[LDA] CO2 (#167): volume = 12 Å³/atom [experimental value: CO2 (Pa-3): volume 14.82 Å³/atom (150 K, diffraction)]
[r2SCAN+rVV10] C4H10Br2CuN10 (#2), under 8 GPa: magnetic moment = 0.0 μB/atom
[AM05] PbSrBiSbO6 (F-43m) (remark: without LO-TO splitting): highest zone-center phonon = 718 cm-1
[PBEsol] LaZnAl (#186), [11-20], [1-100] shear strain component = +2.25%: energy relative to the unstrained cell = 1.503 meV/atom, shear stress = 0.927 GPa
[rVV10] C6H18Cl4P2Si (#14) (remark: doubtful): electron effective mass = 2.52 m_e
[MACE-MPA-0+D3(BJ) (machine-learned potential)] InGa3Al4Sb8 (#160): shear modulus (Hill average) = 23.99 GPa, Young's modulus (Hill average) = 62.93 GPa, elastic constant C11 = 94.27 GPa, elastic constant C12 = 39.12 GPa, elastic constant C13 = 32.86 GPa, elastic constant C33 = 102.9 GPa
[AM05] Mg3MnO4 (#65) (remark: not the ground state): largest spin moment on one atom = 4.391 μB
[PET-OMat-S (machine-learned potential)] LaAgSb (P63/mmc): volume = 27 Å³/atom
[r²SCAN] TaCu2Al5 (#139): formation energy = -0.2 eV/atom
[BLYP] MnAg3 (#221) (remark: not the ground state): bulk modulus = 80 GPa
[PBEsol] monoclinic AgCNS, uniaxial [100] strain of -3% (remark: doubtful: it relaxed to a cell whose proportions differ from the given one's by over 8%): electron effective mass = 0.51 m_e
[LDA] Ag12NiIn3 (#123): density of states within about 0.4 eV of the Fermi level = 0.375 states/eV per atom
[HSE06] CoCrRhSe4 (#8), spin spiral, turn angle 120°: magnetic moment = 0.0 μB/atom
[PBEsol] LaCeCu2Ge2 (#187), using the LaCeCu2Si2 cell parameters (remark: doubtful): density of states within about 0.4 eV of the Fermi level = 1.806 states/eV per atom
[rev-vdW-DF2] Re2SSe3 (#156) (remark: doubtful: it relaxed to a cell whose proportions differ from the given one's by over 8%): formation energy = -0.2 eV/atom
[MACE-MPA-0 (machine-learned potential)] cubic perovskite BaTiO3: longitudinal speed of sound in a polycrystal = 7.268 km/s, transverse speed of sound in a polycrystal = 4.212 km/s, elastic Debye temperature = 590.3 K [experimental value: BaTiO3 (P4mm): longitudinal speed of sound 5.5 km/s (sample density 5.6 g/cm3), transverse speed of sound 2.9 km/s]
[PBEsol+DMFT] TiN (#194): largest lasting moment of a d shell in the paramagnet = 0.093 μB, largest instantaneous moment of a d shell = 1.401 μB, mass enhancement of the quasiparticles = 1.189
[LDA] SnZr3S4Se4 (#156) (remark: doubtful: it includes the strain energy of another functional's geometry): formation energy = -1.2 eV/atom
[PBEsol] BaIr2In9 (#191): formation energy = -0.3 eV/atom
[PET-OMat-S (machine-learned potential)] YAu3Si2 (P6/mmm): volume = 19 Å³/atom
[PBEsol] InGaN2 (#164): electron effective mass = 0.23 m_e
[rev-vdW-DF2] PbAs2O2F8 (#2): calculated band gap = 3.1 eV
[PBEsol] RhCoRu2Ni2 (#8), under 4 GPa: magnetic moment = 0.3 μB/atom
[r²SCAN] Cs2AuBi (Cmcm): calculated band gap = 1.1 eV